Computed values

| formula | space group | case | method | remark | result | experimental value |
|---|---|---|---|---|---|---|
| SrMn$_2$As$_2$ | P-3m1, no. 164 | - | revTPSS | - | V/N 22.1 Å3/atom | - |
| BiTeI | P3m1, no. 156 | geometry optimized at the r²SCAN+rVV10 level | evGW0 | - | calculated smallest direct band-gap energy E$_g$,dir 1.95 eV | BiTeI (P-3m1): band gap 0.38 eV |
| FeGa$_3$ | P4$_2$/mnm, no. 136 | - | r2SCAN0 | - | formation energy from the elements 0.18 eV atom⁻¹ | formation enthalpy -99.2 kJ/mol (powder, 298 K, direct synthesis calorimetry) |
| half-Heusler MnPtSn | - | - | BEEF-vdW, with its ensemble's spread | - | formation energy from the elements -0.35 eV atom⁻¹ | - |
| monoclinic As$_2$Te$_3$ | - | - | optB88-vdW | - | elastic modulus C$_{33}$ 41.6 GPa; elastic modulus C$_{44}$ 35.5 GPa; elastic modulus C$_{66}$ 11.0 GPa | - |
| Cs$_3$Bi$_2$I$_6$Cl$_3$ | P-3m1, no. 164 | - | optB86b-vdW | - | calculated smallest direct band-gap energy E$_g$,dir 1.95 eV | band gap 2.07 eV |
| β-BeI$_2$ | - | - | HSE06, corrected for spin-orbit coupling | it relaxed far from the starting structure | formation energy from the elements -0.67 eV atom⁻¹ | BeI2 (phase not stated): formation enthalpy -192.5 kJ/mol (298.15 K) |
| Cu$_{12}$Sb$_4$S$_{13}$ | I-43m, no. 217 | - | LAK | - | formation energy from the elements -0.36 eV atom⁻¹ | formation enthalpy -0.332 eV per atom (at 298 K, by electromotive force measurements) |
| PbF2 | Fm-3m | - | B3LYP | - | Debye temperature (Θ$_D$) 229 K | Debye temperature 218.8 K (fluorite, single crystal, 298 K, from elastic constants, from Hill average velocities, resonance) |
| alpha-GaAsO$_4$ | - | - | optB86b-vdW | - | G (polycrystalline average) 21.4 GPa; isotropic modulus of elasticity E 53.9 GPa; isotropic Poisson ratio ν 0.259; elastic modulus C$_{11}$ 53.6 GPa; elastic modulus C$_{12}$ 22.4 GPa; elastic modulus C$_{13}$ 24.4 GPa | C11 59.3 GPa (by Brillouin spectroscopy, on a single crystal), C12 21.1 GPa (single crystal, Brillouin spectroscopy) |
| o-LiBH$_4$ | - | - | HSEsol | - | calculated smallest direct band-gap energy E$_g$,dir 8.26 eV | - |
| BaCoF$_4$ | Cmc2$_1$, no. 36 | - | r2SCAN+D4 | - | lattice parameter along the a axis 4.199 Å; b 14.430 Å; c 5.826 Å | a = 4.217, b = 14.657, c = 5.866 Å (296 K, diffraction, on the paper's own axes) |
| α-AgGaO2 | R-3m | - | HSE06+D3 | - | calculated electronic band gap 2.11 eV | band gap 2.38 eV (α, delafossite) |
| Ni2MnGa | Fm-3m | - | rVV10 | - | lattice parameter along the a axis 5.825 Å | a = 5.82 Å (L2_1 Heusler, austenite, above martensitic transformation, approximate, neutron diffraction) |
| La$_2$O$_2$Te | I4/mmm, no. 139 | - | RPBE | - | lattice parameter along the a axis 4.175 Å; c 13.382 Å | a = 4.12, c = 13.1 Å (tetragonal) |
| cubic Y$_2$O$_3$ | - | - | PBE0 | - | elastic modulus C$_{33}$ 226 GPa; elastic modulus C$_{44}$ 76.4 GPa; elastic modulus C$_{66}$ 76.4 GPa | C44 67 GPa (cubic, single crystal, 298 K) |
| CuMnO$_2$ | C2/m, no. 12 | - | r2SCANh, Reuss's bound, as under hydrostatic pressure | - | B$_0$ 115 GPa | bulk modulus 116 GPa (monoclinic distorted delafossite, powder, synchrotron XRD in diamond anvil cell) |
| C15 HfZn$_2$ | Fd-3m, no. 227 | - | vdW-DF2 | - | longitudinal velocity of sound 3.92 km s⁻¹; transverse sound velocity 2.11 km s⁻¹; Debye temperature (Θ$_D$) 270 K | Debye temperature 289 K (cubic Laves, MgCu2 type, calorimetric, low-temperature heat capacity) |
| BiSbTeSe2 | R3m | - | B3LYP | it relaxed far from the starting structure | optical dielectric constant 10.1 | BiSbTeSe2 (alloy, R-3m): electronic permittivity 35 (in the basal plane, infrared reflectance and interference fringes) |
| double perovskite Ba$_2$ZnWO$_6$ | - | - | r2SCAN meta-GGA | - | V/N 13.4 Å3/atom | volume 13.37 Å³/atom (diffraction) |
| PbFeO(BO$_3$) | Pnma, no. 62 | - | r2SCAN+U, Reuss's bound at 300 K | - | B$_0$ 56 GPa | - |
| tetragonal scheelite BiVO$_4$ | - | - | r2SCAN meta-GGA | of the electrons alone, at long wavelengths | refractive index 2.54; optical birefringence 0.201 | BiVO4 (phase not stated): refractive index 2.45 (at 670 nm, mean index) |
| Co$_3$Al$_2$Si$_3$O$_{12}$ garnet | - | - | LAK | - | lattice parameter along the a axis 11.506 Å | a = 11.459 Å (diffraction) |
| dysprosium gallium garnet (Dy$_3$Ga$_5$O$_{12}$) | - | - | r2SCAN+D4 | - | formation energy from the elements -2.89 eV atom⁻¹ | - |